Within DFT-PBE, Al substituting for Ge (site 2 of 2) in SnGeC2 (space group P3m1) (1 in 8) is found to have a lattice parameter a of 3.426 Å, a lattice constant c of 11.26 Å, a ⟨dNN⟩ (dopant site, 4-fold coordination) of 2.065 Å and a ΔV_atom/V_atom of -0.103 %.

ordered WTaS1.5Te0.5Se2 (space group P3m1) was studied in DFT (LDA), where its D(E) averaged from about 0.4 eV below to about 0.4 eV above EF equals 0.430 states/eV per atom.

Within DFT-PBE, CHf2N (space group P4/mmm) is found to have a D(E) averaged from about 0.4 eV below to about 0.4 eV above EF of 0.219 states/eV per atom.

Within DFT (LDA), a two-dimensional (2D) nanosheet of 3R-S2W (3-layer-thick film) (remark: doubtful) is found to have an electron affinity of 4.2 eV.

Within PET-OMat-S (machine-learned potential), the (110) surface of sphalerite (SZn) (9.5 Å thick film) is found to have an E_surf of 0.4 J/m2.

Within SevenNet-0 (machine-learned potential), Al2CoPt (space group P4/mmm) is found to have a cell volume per atom of 13 Å3/atom.

Within HSE06@PBE, the HgNa2O2 (110) surface (space group I4/mmm) (7.4 Å thick film) is found to have a calculated band gap Eg of 3.4 eV.

When bulk As2Se3 (phase not stated) is measured, the smallest direct gap is 2.0 eV (single crystal, 300 K, optical absorption). A sheet of As2Se3 (space group P21/c) (2 layers) was studied in DFT-HSE06, where its calculated min. direct gap equals 2.034 eV.

Al3NiRu2 (space group Cmmm) was studied in rSCAN, where its D(E) averaged from about 0.4 eV below to about 0.4 eV above EF equals 0.271 states/eV per atom.

Within DFT (LDA), AuW3 (space group Fm-3m) is found to have a D(E) averaged from about 0.4 eV below to about 0.4 eV above EF of 1.032 states/eV per atom.

the ordered PdGe0.5Si0.5 (100) surface (space group Pmn21) (6.9 Å thick film) was studied in DFT (LDA), where its workfunction equals 4.8 eV.

the CoPd (100) surface (space group Pmmn) (5.3 Å thick film) was studied in DFT-r2SCAN, where its D(E) averaged from about 0.2 eV below to about 0.2 eV above EF equals 0.760 states/eV per atom, its spin polarisation near the Fermi level equals -59.51 % and its largest local spin magnetic moment μ_spin equals 2.239 Bohr magnetons.

Within RPBE, ordered W0.6Mo0.4 (space group Fmmm) is found to have a D(E) averaged from about 0.2 eV below to about 0.2 eV above EF of 0.492 states/eV per atom.

Within DFT-r2SCAN, the neutral point defect Ga_Y in ordered Y3Al0.5Ga0.5C (space group Fm-3m) (calculated in a cell of 30 atoms) is found to have an average outward displacement of the defect's nearest neighbors of -0.168 Å and a maximum displacement of a host atom from its unrelaxed position of 0.168 Å.

Within DFT-PBE, a neutral Si vacancy in Hf3Si3N8 (space group R3) (28-atom cell) is found to have an average outward displacement of the defect's nearest neighbors of 0.480 Å and a maximum displacement of a host atom from its unrelaxed position of 1.027 Å.

A two-dimensional (2D) nanosheet of ordered In0.5Ga0.5S (space group P63mc) (2-layer-thick film) was studied in r2SCAN+D3(BJ) (remark: doubtful), where its electron affinity equals 4.8 eV.

Within DFT-PBEsol, the neutral point defect Vac_Se (2-fold site) in CdHg2Se3 (space group C2) (calculated in a cell of 24 atoms) is found to have a calculated widest DOS gap near the Fermi level EF of 0.809 eV and a calculated HOMO-LUMO energy gap ΔEHL of 0.809 eV.

MgGeO3 (space group C2/m) was studied in MACE-MPA-0 (machine-learned potential), where its minimum optical phonon frequency ω_min at the Γ point (imaginary modes negative) equals 88.20 1/cm.

A two-dimensional (2D) nanosheet of HfNbS6Zr (space group Cm) (1 ML) was studied in DFT-PBE (remark: doubtful: it includes the strain energy of another functional's geometry), where its E_f equals -1.3 eV per atom.

The (10-10) surface of SnGe3 (space group P-3m1) (3.6 Å film, hydrogen-capped) was studied in PET-OMat-S (machine-learned potential), where its excess energy per unit surface area vs. the bulk and free H2 molecules equals 0.224 J/m2.

The (100) surface of rutile-type PdF2 (space group P42/mnm) (9.6 Å film) was studied in vdW-DF-cx, where its workfunction equals 6.7 eV.

Experiment gives the (110) surface of GaP (F-43m) an ionisation energy of 5.95 eV ((110) face). the GaP (110) surface (7.7 Å thick film) was studied in DFT-PBE, where its VBM depth below vacuum equals 5.3 eV.

As measured, bulk Zr (ω, P6/mmm) has a band gap of 0 eV (a metal, no gap). The (0001) surface of omega-Zr (space group P6/mmm) (11.4 Å film) was studied in DFT-PBE, where its calculated band gap Eg equals 0.0 eV.

Within DFT-PBEsol, the ReTe2 (110) surface (space group Pa-3) (4.6 Å thick film) is found to have a D(E) averaged from about 0.2 eV below to about 0.2 eV above EF of 0.824 states/eV per atom.

Within MACE-MPA-0 (machine-learned potential), the AlAs2Ga2Sb (100) surface (space group I-4m2) (6.3 Å thick film) is found to have an E_surf of 0.5 J/m2.

C4HfNbTa2 (space group Cmmm) was studied in MACE-MPA-0 (machine-learned potential), where its bulk elastic modulus equals 343 GPa.

Within DFT-PBEsol, ordered In0.25Ga0.25Al0.5Sb (space group Cm) is found to have a mh* (harmonic average over directions) of 0.080 m_0, a G_VRH of 26.94 GPa, a polycrystalline Young's modulus (Hill) of 68.60 GPa, a Poisson's ratio (Voigt–Reuss–Hill average) of 0.273 and a theoretical Vickers hardness (Hv, empirical model) of 4.067 GPa.

A two-dimensional (2D) nanosheet of ordered Hf0.5Ti0.5SSe (space group P2/m) (1 ML) was studied in rVV10, where its electron affinity equals 5.6 eV.

Within PBE+U, O6SnSr2Ti (space group Fm-3m) is found to have an electron band mass of 0.49 m_0.

The (110) surface of NbNiSi (space group F-43m) (10.0 Å film) was studied in DFT-PBE (remark: doubtful), where its D(E) averaged from about 0.2 eV below to about 0.2 eV above EF equals 0.454 states/eV per atom.

The (11-20) surface of ZrNbSi2 (space group R-3m) (7.4 Å film) was studied in DFT-PBE, where its E_surf equals 1.8 J/m2.

Within DFT-PBEsol, the neutral point defect Zn_Te (4-fold site) in Hg2Te3Zn (space group C2) (24-atom supercell, -2% in-plane biaxial strain, (100)-oriented in the ordered crystal's frame, pure-element reservoirs) is found to have a defect formation energy of 1.4 eV.